First-principles data

GaSb [No. 123]
functional: DFT-PBE
lattice constant a: 3.265 Å
lattice constant c: 4.592 Å
density: 6.493 g/cm³
mean distance to the nearest neighbour: 3.256 Å
experimental value: GaSb (F-43m): density 5.6137 g/cm³ (single crystal, 298 K)

Pb3Sn2S4Se [No. 8]
functional: PW91
remark: doubtful: the gap is so narrow that the bands may be crossed or inverted
theoretical smallest direct gap: 0.078 eV

Fe3Ni2 [No. 12], (100) plane strained biaxially by +2.4%
functional: DFT-PBEsol
lattice constant a: 11.31 Å
lattice constant b: 4.068 Å
lattice constant c: 2.481 Å
density: 8.508 g/cm³

WZ InP, +3.6% strain applied along the [0001] axis
functional: DFT (LDA)
energy relative to the unstrained cell: 11.83 meV/atom
uniaxial stress, positive in tension: 4.226 GPa

SnGeS3Se [No. 1], (001) plane strained biaxially by +3%
functional: DFT-PBEsol
remark: doubtful
hole mass (harmonic mean over directions): 0.551 m_e

SnGe3O8 [No. 5]
functional: SevenNet-0 (machine-learned potential)
volume: 16.6 Å³/atom

BaHfS3 [No. 156]
functional: DFT-PBEsol
formation energy: -1.61 eV/atom

InAlP2 [No. 115], (001) plane strained biaxially by -1%
functional: HSE06@PBE
theoretical smallest direct gap: 2.191 eV
experimental value: Al0.5In0.5P (alloy, F-43m): smallest direct gap 2.69 eV (film, 5 K)

WMo6C7 [No. 187], P = 2 GPa
functional: DFT-PBEsol
density of states within about 0.4 eV of the Fermi level: 0.215 states/eV per atom

Zn3Se2Te [No. 164]
functional: PBE+D3(BJ)
remark: without LO-TO splitting
highest zone-center phonon: 178 cm-1

CdSnS2 [No. 99], P = 1 GPa
functional: revTPSS
density of states within about 0.2 eV of the Fermi level: 0.164 states/eV per atom
mean Fermi velocity: 3.911 10⁵ m/s

Ba3B2As4 [No. 19], P = 4 GPa
functional: DFT-PBEsol
electron effective mass: 0.44 m_e

beta-BeO, (001) plane strained biaxially by -1%
functional: DFT-PBEsol
volume: 7.1 Å³/atom
experimental value: unstrained BeO (P42/mnm): volume 6.97 Å³/atom (diffraction)

MgZnO2 [P4/mmm]
functional: DFT (LDA)
lattice constant a: 2.970 Å
lattice constant c: 4.190 Å
density: 5.469 g/cm³
mean distance to the nearest neighbour: 2.095 Å
shortest distance from Zn to another atom: 2.095 Å

InGaAlSb3 [No. 44], -0.5% strain applied along the [001] axis
functional: PET-MAD-S 1.6 (machine-learned potential)
energy relative to the unstrained cell: 0.108 meV/atom
uniaxial stress, positive in tension: -0.219 GPa

PbFCl-type BaFCl, (001) plane strained biaxially by +2.4%
functional: DFT-PBE
energy relative to the unstrained cell: 3.880 meV/atom
mean in-plane stress, positive in tension: 1.147 GPa

rock-salt AgBr [No. 225]
functional: DFT (LDA)
static dielectric constant: 12.6
experimental value: static permittivity 12.4 (bromirite)

In2NSb [No. 156]
functional: DFT-PBEsol
volume: 23.5 Å³/atom

AlCu [P4/mmm]
functional: DFT-PBEsol
remark: without LO-TO splitting
highest zone-center phonon: 263 cm-1

Li8WO6 [R-3], -1.5% biaxial strain in the (0001) plane
functional: DFT (r2SCAN)
theoretical band gap: 0.00 eV

Ba2Sr2V3O10 [No. 42]
functional: PBE+U
lattice constant a: 5.700 Å
lattice constant b: 28.16 Å
lattice constant c: 5.673 Å

Cu2ZnTiSe4 [No. 121]
functional: DFT-PBE
hole mass (harmonic mean over directions): 1.490 m_e

BNbO4 [I41/amd]
functional: DFT-PBEsol
lowest optical phonon at the zone centre (negative if imaginary): 142.8 cm⁻¹
mean electronic relative permittivity: 5.922
long-wavelength refractive index (mean over directions): 2.433
birefringence (extraordinary less ordinary index): -0.029

Ni5Al3 [Cmmm], -2% biaxial strain in the (001) plane
functional: EAM (force field)
volume: 10.9 Å³/atom

GaAl3P3As [No. 160], +2% strain applied along the [0001] axis
functional: MACE-MPA-0+D3(BJ) (machine-learned potential)
energy relative to the unstrained cell: 3.657 meV/atom
uniaxial stress, positive in tension: 2.837 GPa

α-CsSnI3, +2% strain applied along the [001] axis
functional: SevenNet-l3i5 (machine-learned potential)
energy relative to the unstrained cell: 1.884 meV/atom
uniaxial stress, positive in tension: 0.604 GPa

zinc-blende GaAs [F-43m], +1% uniaxial strain along [111]
functional: bond-order (force field)
remark: without LO-TO splitting
highest zone-center phonon: 304 cm-1
experimental value: unstrained GaAs (F-43m): highest zone-centre phonon 267.5 cm⁻¹ (zone-centre TO phonon)

Hf2S3Se [Cm]
functional: PBE+D3(BJ)
volume: 22.1 Å³/atom

cubic Laves phase LaIr2
functional: PET-OMAD-S (machine-learned potential)
volume: 18.7 Å³/atom
experimental value: volume 18.92 Å³/atom (diffraction)

HgZn3S4 [No. 115], (001) plane strained biaxially by +2.4%
functional: Stillinger-Weber (force field)
lowest optical phonon at the zone centre (negative if imaginary): 50.09 cm⁻¹

PbMgSSe [No. 160], P = 2 GPa
functional: DFT-PBE
lattice constant a: 4.097 Å
lattice constant c: 22.20 Å
density: 5.288 g/cm³
mean distance to the nearest neighbour: 2.553 Å
shortest distance from Se to its first shell of neighbours: 2.578 Å
longest distance from Se to its first shell of neighbours: 2.578 Å

LuAg2In [No. 225]
functional: DFT-PBEsol
density of states within about 0.2 eV of the Fermi level: 0.360 states/eV per atom
mean Fermi velocity: 7.725 10⁵ m/s